Within optPBE-vdW, AgCuAl [Fmmm, no. 69] is found to have a calculated band gap E$_g$ of 0.00 eV.

CaIn$_2$Zn$_2$ [Fmmm, no. 69] was studied in r²SCAN, where its atomic volume equals 22.4 Å3/atom.

Within r2SCAN+D3(BJ)-ATM, LuInNb$_2$O$_8$ [Cm, no. 8] is found to have an atomic volume of 14.5 Å3/atom.

Within PBEsol, Rb2PbSe2O8 [R-3m] is found to have an atomic volume of 16.2 Å3/atom.

Au$_5$Ge [C2/m, no. 12] was studied in r²SCAN, where its heat of formation equals 0.10 eV per atom.

Sr$_2$YAgS$_4$ [P2/m, no. 10] was studied in SevenNet-l3i5 (machine-learned potential), where its modulus of rigidity (Hill average) equals 24.42 GPa, its E$_{VRH}$ equals 64.23 GPa, its isotropic Poisson ratio (VRH) equals 0.315, its longitudinal acoustic velocity (polycrystalline average) equals 4.625 km s⁻¹, its transverse acoustic velocity v$_T$ in polycrystalline form equals 2.403 km s⁻¹ and its Debye temperature from elastic wave velocities equals 275.5 K.

ordered Sr$_2$LaAl$_{0.5}$In$_{0.5}$O [I4/mmm, no. 139] was studied in HSE06, where its heat of formation equals -1.31 eV per atom.

Within HSE06+D3(BJ), InSiS$_3$ [C2/m, no. 12] is found to have a calculated band gap E$_g$ of 2.49 eV.

L12 ZrPt$_3$ [Pm$\bar{3}$m, no. 221] was studied in PBEsol, where its electronic DOS in a window of about ±0.2 eV centered on the Fermi energy equals 0.162 states/eV per atom, its average Fermi velocity equals 3.804 10⁵ m/s, its modulus of rigidity (Hill average) equals 120.4 GPa, its E$_{VRH}$ equals 311.8 GPa, its elastic stiffness constant C$_{11}$ equals 381.3 GPa and its elastic stiffness constant C$_{12}$ equals 188.9 GPa.

Within PET-MAD-S 1.6 (machine-learned potential), InPt2Te3 [P-3m1] is found to have an incompressibility of 34 GPa.

VW [Pm$\bar{3}$m, no. 221] was studied in PBEsol, where its bulk resistivity at room temperature equals 6.3 μΩ-cm.

Na4SiCN4 [C2/m] was studied in PBEsol, where its calculated band gap E$_g$ equals 1.16 eV.

cadmium diarsenide [I4$_1$22, no. 98] (ε_[001] = +1.6%, uniaxial) was studied in r²SCAN, where its atomic volume equals 25.5 Å3/atom.

Within r²SCAN, ScLiS2 [R-3m] is found to have an atomic volume of 22.7 Å3/atom.

Within TASK, ordered MgSe$_{0.75}$Te$_{0.25}$ [Cm, no. 8] (remark: doubtful) is found to have a directionally averaged hole effective mass (harmonic mean) of 0.764 m_0.

Within N12, Ag$_2$Pt$_5$ [I4/mmm, no. 139] is found to have an atomic volume of 15.6 Å3/atom.

HfCuAg [I4mm] was studied in vdW-DF-C09, where its heat of formation equals -0.05 eV per atom.

Ba4SiGeS4Se4 [Pm] (+0.75% uniaxial strain along [010]) was studied in PBEsol, where its static k value equals 12.7.

Within HSE06, Sc$_2$NbSi$_2$ [P4/mbm, no. 127] is found to have a frequency of the lowest Γ-point optical mode (negative values denote imaginary frequencies) of 148.3 1/cm.

Within PET-OMat-S (machine-learned potential), SrPtCuZn [R3m, no. 160] (ε_[1$\bar{1}$00] = +2.4%, uniaxial) is found to have a ΔE vs. the undeformed cell of 3.302 meV/atom and a uniaxial tensile stress (negative in compression) of 1.943 GPa.

Hg7Sn [Fm-3m] was studied in HSE06, where its calculated band gap E$_g$ equals 0.00 eV.

T′-type La326 was studied in PET-OMat-S (machine-learned potential), where its atomic volume equals 14.2 Å3/atom. When it is measured, the volume is 13.83 Å³/atom (298 K, diffraction).

CaSn$_2$Sb [P4/mmm, no. 123] was studied in PET-OMat-S (machine-learned potential), where its modulus of rigidity (Hill average) equals 10.83 GPa, its E$_{VRH}$ equals 29.99 GPa, its elastic stiffness constant C$_{11}$ equals 53.99 GPa, its elastic stiffness constant C$_{12}$ equals 39.32 GPa, its elastic stiffness constant C$_{13}$ equals 38.03 GPa and its elastic stiffness constant C$_{33}$ equals 51.94 GPa.

Within PET-MAD-S 1.6 (machine-learned potential), In$_2$Al$_2$N$_3$As [Pm, no. 6] (-2% (001) biaxial strain) is found to have an atomic volume of 14.9 Å3/atom.